Calculated properties

CsInTe2 (C2/c); MS2; lattice constant a 12.483 Å; lattice constant b 12.483 Å; lattice constant c 18.278 Å; cell angle β 99.72 degrees
PrPt (Pnma); r²SCAN; lattice constant a 7.441 Å; lattice constant b 4.602 Å; lattice constant c 5.754 Å
face-centered cubic Au; vdW-DF3-opt2; elastic constant C33 171 GPa; elastic constant C44 30.4 GPa; elastic constant C66 30.4 GPa [observed: C44 42.4 GPa (cubic, single crystal, 298 K, adiabatic)]
BaSO4 (Pnma); HSE; volume 14.7 Å³/atom [observed: volume 14.45 Å³/atom (diffraction)]
zinc-blende GaAs (F-43m), on the r2SCAN structure; RPA; bulk modulus 74 GPa [observed: bulk modulus 75.5 GPa]
ZrS3 (P2_1/m); PBE+D3; theoretical least direct gap 1.17 eV [observed: smallest direct gap 2.57 eV (ZrSe3 type, single crystal, E perpendicular to b, optical absorption)]
KI (Fm-3m); SCAN; formation energy -1.67 eV/atom [observed: formation enthalpy -1.7 eV/atom (NaCl type, 298 K)]
Eu2ZnGe2OS6 (P-421m); LAK; lattice constant a 9.464 Å; lattice constant c 6.228 Å [observed: a = 9.397, c = 6.159 Å (powder XRD)]